Calculated properties

Compound; Symmetry; Case; Method; Result; experiment
η-Mn3N2; -; -; r²SCAN; "largest atomic moment 3.39 μB; magnetisation 0.00 T; size of the spin polarisation at Fermi level 0.0 %; lead of parallel spins over the best other order -263.3 meV per magnetic atom"; ordered moment = 3.4 μB (for Mn, 11 K, neutron powder diffraction)
Ga2HfBr6; P-31m; -; HSE06; calculated band gap 3.0 eV; -
Ba1 O3 Ti1; C2221; -; r2SCAN+rVV10; "density 5.73 g/cm³; energy above competing phases 38 meV/atom; cohesive energy 6.59 eV/atom"; Ba1 O3 Ti1 (P4mm): density = 6.02 g/cm³ (300 K)
Li3CuO3; P42/mnm; -; r²SCAN; volume 10 Å³/atom; -
TlFeCl3F; Amm2; -; r2SCAN+U+rVV10; "largest atomic moment 3.87 μB; magnetisation 0.00 T; lead of parallel spins over the best other order -146.3 meV per magnetic atom"; -
Mg1 Ni1 O6 Tc2; R3; -; r2SCAN+U; "largest atomic moment 1.66 μB; magnetisation 0.22 T; lead of parallel spins over the best other order -119 meV per magnetic atom"; -
Pb4 Pt1; P4/nbm; -; PBE; "density 11.94 g/cm³; energy above competing phases -23 meV/atom; cohesive energy 3.58 eV/atom; states at Fermi level 0.55 per eV per atom"; -
Al2 Cu1 Li1 Se4; Pc; -; HSE06; calculated band gap 3.1 eV; -
In2 Pt1 Y1; Cmcm; -; r²SCAN; magnetic moment 0.0 μB/atom; -
Ba3NiFe2O9; P63mc; -; r²SCAN; magnetic moment 0.5 μB/atom; -
Br6 Ca1 Cs2 Y1; P-3m1; -; r2SCAN+rVV10; "largest atomic moment 0.34 μB; magnetisation 0.00 T; lead of parallel spins over the best other order -67 meV per magnetic atom"; -
Cu1 Lu2 Nb1 O6; Pnnm; -; r²SCAN; formation energy -3.0 eV/atom; -
NaCuMn2O6; Cmcm; -; r2SCAN+rVV10; volume 12 Å³/atom; -
Ac1 Ca1 O6 V2; Imm2; double counting: following, kelvin: 600; PBEsol+DMFT at 600 K, paramagnetic; "paramagnet's gap by DMFT 0.0 eV; mass enhancement by DMFT 2.5; electronic heat capacity coefficient γ by DMFT, per formula unit 26.7 mJ/(mol K²); paramagnet's largest lasting local moment along one axis by DMFT 1.0 μB; largest instantaneous local moment along one axis by DMFT 1.77 μB"; -
Ni1 Sn1 Y1; Pnma; -; r²SCAN; formation energy -0.7 eV/atom; -
B1 Na1 O2; R-3c; gap: HSE06, wavelength: 589, thickness: 500; an independent-particle absorption spectrum (r2SCAN, shifted to HSE06's gap); "calculated height of the onset of absorption above the band gap 0.88 eV; refractive index at 589 nm 1.55; birefringence at 589 nm 0.101"; refractive index = 1.461 (at 589 nm, least principal value)
Cr1 Li1 O4 Tc1; P4122; -; r2SCAN+U; density 4.94 g/cm³; -
Cl3 Rb1 Tl1; Fm-3m; -; r2SCAN+rVV10; "density 3.95 g/cm³; energy above competing phases 56 meV/atom; cohesive energy 2.96 eV/atom"; -
Lu2Pt2In; P4/mbm; -; r²SCAN; formation energy -1.2 eV/atom; -
Ge1 Hf2 O6; C2/c; -; PBE; volume 11 Å³/atom; -
Al3 Fe1 Ni4; Im-3m; -; PBE; formation energy -0.5 eV/atom; -
Li1 O4 Tc1; P63mc; -; PBE; magnetic moment 0.0 μB/atom; -
Al2 Co1 Fe2; I4/mmm; -; r²SCAN; formation energy -0.3 eV/atom; -
Rb5K5Cd3O8; Cm; -; r²SCAN; volume 21 Å³/atom; -